DFT results

1. sodium copper fluoride Na2CuF4 (space group #14), (010) facet, t_film = 13.8 Å: DFT (r2SCAN) mean NN distance 2.004 Å, slab thickness between the outermost nuclei 12.67 Å, minimum distance between any two atoms 1.899 Å
2. UBi2O6 (space group P-3m1), (11-20) surface, 5.8 Å film: hybrid DFT (HSE06) electron affinity (EA) 3.28 eV
3. trigonal lithium hexafluorozirconate, (11-20) facet, t_film = 5.0 Å: hybrid DFT (HSE06) calculated min. direct gap 8.718 eV
4. platinum(II) sulfide (space group #84): DFT-PBEsol volume 16.8 Å3/atom; vs lab value: PtS (P42/mmc): volume 18.36 Å³/atom (diffraction)
5. Ag2SnS2Se (space group #36): hybrid DFT (HSE06) calculated band gap 1.09 eV
6. BaBF5 (space group #31): DFT-PBEsol ΔEf -3.41 eV atom⁻¹
7. calcium rhodium gallium germanide CaRh3GaGe (space group #187): r2SCAN+rVV10 density of states N(E) averaged over approximately EF ± 0.4 eV 0.459 states/eV per atom
8. scandium tungsten antimonide Sc6WSb2 (space group #157), Mg on the Sc site (11-fold site), on 1 of 18 sublattice sites: PET-OMat-S+D3(BJ) (machine-learned potential) substitution energy 0.85 eV
9. niobium gallium carbide (space group #160), neutral Ga vacancy, 28-atom cell, chemical potentials of the pure elements: PET-OMat-S (machine-learned potential) formation energy E_f 2.58 eV
10. Ba5Ga2Al3Sn intermetallic (space group #187), Cd on the Ga site, 12.5% Cd substitution: r2SCAN+SOC (remark: doubtful) density of states N(E) averaged over approximately EF ± 0.4 eV 0.337 states/eV per atom
11. nickel zinc germanide Ni2Zn2Ge, (10-10)-oriented slab, ≈14-Å-thick layer with the outermost Ni substituted by Pt, indices in the ordered crystal's lattice basis: DFT-PBEsol density of states N(E) averaged over approximately EF ± 0.2 eV 0.420 states/eV per atom
12. In3BiTe4 (space group I4/mmm), neutral Bi vacancy, 32-atom cell, from the pure elements: DFT-PBEsol formation energy E_f 0.12 eV
13. CdMg2HgS3Se (space group #38): optB88-vdW average electron effective mass 0.17 m₀
14. lanthanum titanium aluminum sulfide La3TiAlS7 (space group #173), Se on the S site (site 3 of 3), on 1 of 14 sublattice sites: hybrid DFT (HSE06) total spin moment per cell 4 Bohr magnetons, highest spin moment of any atom 1.463 Bohr magnetons
15. CdZnSeTe (space group #9), (010) facet, t_film = 17.2 Å: DFT (r2SCAN) calculated min. direct gap 1.693 eV
16. Sr2HgAsSb (space group #36): BEEF-vdW (remark: doubtful: it includes the strain energy of another functional's geometry) ΔEf -0.79 eV atom⁻¹